{"compound": "NbTaAsP(010) surface", "space_group": "Pc, no. 7", "system": "14.5 Å film", "method": "BLYP", "E_vac − E_F [eV]": 3.69}
{"compound": "LiZn", "space_group": "Fd-3m", "system": "(001) surface, 5.9 Å film", "method": "rSCAN", "E_vac − E_F [eV]": 3.36}
{"compound": "C40 NbSi₂(0001) surface", "system": "11.0 Å film", "method": "DFT-LDA", "E_vac − E_F [eV]": 4.30, "measured": "NbSi2 (P6222): work function = 4.2 eV"}
{"compound": "FeB-type ZrSi(100) surface", "system": "13.9 Å film", "method": "optB88-vdW", "E_vac − E_F [eV]": 3.03}
{"compound": "CaMgSi", "system": "(11-20) film, about 9 Å thick (on the ordered crystal's own axes)", "method": "DFT (PBEsol)", "E_vac − E_F [eV]": 3.83}
{"compound": "NbWO₄(010) surface", "space_group": "Cmmm, no. 65", "system": "14.1 Å film", "method": "optB88-vdW", "E_vac − E_F [eV]": 5.06}
{"compound": "Ni₃Ru(100) surface", "space_group": "Pmmn, no. 59", "system": "8.2 Å film", "method": "DFT (PBEsol)", "E_vac − E_F [eV]": 5.24}
{"compound": "AgLi₂Ge(110) surface", "space_group": "Fm3̄m, no. 225", "system": "6.6 Å film", "method": "DFT-LDA", "E_vac − E_F [eV]": 3.83}
{"compound": "MgPb", "system": "(100) film, about 11 Å thick (on the ordered crystal's own axes), with Li for the outermost Mg", "method": "DFT-LDA", "E_vac − E_F [eV]": 3.84}
{"compound": "In2SbBi", "system": "sheet", "method": "DFT (PBEsol)", "E_vac − E_F [eV]": 4.62}
{"compound": "SnLa₂(101̄0) surface", "space_group": "P6₃/mmc, no. 194", "system": "19.7 Å film", "method": "r2SCAN meta-GGA", "E_vac − E_F [eV]": 3.16}
{"compound": "D022 Pt₃V(100) surface", "space_group": "I4/mmm, no. 139", "system": "7.7 Å film", "method": "DFT (PBEsol)", "E_vac − E_F [eV]": 5.20}
{"compound": "NiCoFe₂B₂(110) surface", "space_group": "Fmm2, no. 42", "system": "7.0 Å film", "method": "DFT-LDA", "E_vac − E_F [eV]": 4.97}
{"compound": "Hf₃Ge₂(100) surface", "space_group": "P4/mbm, no. 127", "system": "7.1 Å film", "method": "DFT (PBE)", "E_vac − E_F [eV]": 3.97}
{"compound": "L12 PtFe₃(111) surface", "space_group": "Pm3̄m, no. 221", "system": "6.4 Å film", "method": "revPBE", "E_vac − E_F [eV]": 4.62}
{"compound": "Al₄Ti(001) surface", "space_group": "Immm, no. 71", "system": "21.1 Å film", "method": "WC", "E_vac − E_F [eV]": 4.62}
{"compound": "B2 WTa(110) surface", "system": "9.2 Å film", "method": "r2SCAN meta-GGA", "E_vac − E_F [eV]": 4.83}
{"compound": "NaSi₂(001) surface", "space_group": "P4₁32, no. 213", "system": "8.0 Å film", "method": "rSCAN", "E_vac − E_F [eV]": 3.04}
{"compound": "TiSi", "system": "slab model of the (100) surface, about 7 Å thick", "method": "DFT (PBE)", "E_vac − E_F [eV]": 3.89}
{"compound": "VSiC2", "space_group": "P3m1", "system": "(11-20) surface, 7.8 Å film", "method": "DFT (PBEsol)", "E_vac − E_F [eV]": 4.44}
{"compound": "CuAgZr₄(100) surface", "space_group": "C2/m, no. 12", "system": "5.7 Å film", "method": "DFT (PBEsol)", "E_vac − E_F [eV]": 3.89}
{"compound": "Hf4SeS3Te4", "space_group": "P3m1", "system": "sheet, 2 layers", "method": "r2SCAN+rVV10", "remark": "doubtful", "E_vac − E_F [eV]": 4.80}
{"compound": "FeNi", "system": "slab model of the (110) surface, about 9 Å thick ({100} on the underlying cubic axes), with Mn for the outermost Fe", "method": "DFT (PBE)", "E_vac − E_F [eV]": 4.31}
{"compound": "L11 PtAg", "space_group": "R-3m", "system": "(10-10) surface, 4.1 Å film", "method": "DFT (PBE)", "E_vac − E_F [eV]": 5.13}
{"compound": "MnP-type WP(100) surface", "system": "8.6 Å film", "method": "DFT (PBE)", "E_vac − E_F [eV]": 4.94}
{"compound": "MnP-type NiSi(001) surface", "system": "8.4 Å film", "method": "DFT (PBEsol)", "E_vac − E_F [eV]": 4.59, "measured": "NiSi (Pnma): work function = 4.84 eV (approximate value)"}
{"compound": "ZrTi", "space_group": "P-3m1", "system": "(10-10) surface, 10.5 Å film", "method": "DFT (PBE)", "E_vac − E_F [eV]": 3.86}
{"compound": "PTaC₂", "space_group": "P3m1, no. 156", "system": "2D form, 1 layer", "method": "PBE+D3(BJ)", "remark": "doubtful", "E_vac − E_F [eV]": 5.80}
{"compound": "LaSr(112̄0) surface", "space_group": "P6̄m2, no. 187", "system": "3.9 Å film", "method": "DFT (PBE)", "E_vac − E_F [eV]": 2.62}
{"compound": "face-centered cubic Pd(111) surface", "system": "17.9 Å film", "method": "DFT (PBE)", "E_vac − E_F [eV]": 5.12, "measured": "work function = 5.67 eV ((111) face, from a review of measurements)"}
{"compound": "CoPd", "space_group": "R-3m", "system": "(11-20) surface, 6.6 Å film", "method": "DFT (PBEsol)", "E_vac − E_F [eV]": 4.62}
{"compound": "dhcp Al(0001) surface", "system": "11.6 Å film", "method": "PBE+D3", "E_vac − E_F [eV]": 4.09, "measured": "Al (fcc, Fm-3m): work function = 4.19 eV"}